DFT results

Crystal, Space group, Functional, Result, measured
Cu2Bi2O2SSe, #99, rVV10, elastic constant C33 92.84 GPa; elastic constant C44 23.79 GPa; Poisson's ratio (Hill average) 0.330, -
K5AuAs2, #166, HSE, volume 32.4 Å³/atom, K5AuAs2 (P63/mmc): volume = 34.15 Å³/atom (diffraction)
Fr5HBr4, #87, PET-MAD-S 1.6 (machine-learned potential), elastic constant C44 0.89 GPa; Poisson's ratio (Hill average) 0.373; longitudinal speed of sound in a polycrystal 1.562 km/s; transverse speed of sound in a polycrystal 0.704 km/s; elastic Debye temperature 65.60 K, -
La2Pd4PtAu3Ag2, #6, GGA-PBEsol, density of states within about 0.4 eV of the Fermi level 0.353 states/eV per atom; shear modulus (Hill average) 50.04 GPa; Young's modulus (Hill average) 134.1 GPa; highest zone-centre vibration of the computed cell 256.1 cm⁻¹; energy of mixing from LaPd2Pt2Ag and LaPd2Au2Ag in the Imm2 structure -4.739 meV/atom; Poisson's ratio (Hill average) 0.340, -
TiRu2MoN4, #156, GGA-PBEsol, theoretical band gap 0.00 eV, -
ordered SrAg4Zn0.5Hg0.5, #187, rMS-RPBEl, energy of formation -0.21 eV/atom, -
CsSrIrH6, #216, r²SCAN, theoretical smallest direct gap 3.326 eV, -
IrPd2NiGe2, P-4m2, GGA-PBEsol, volume 14.3 Å³/atom, -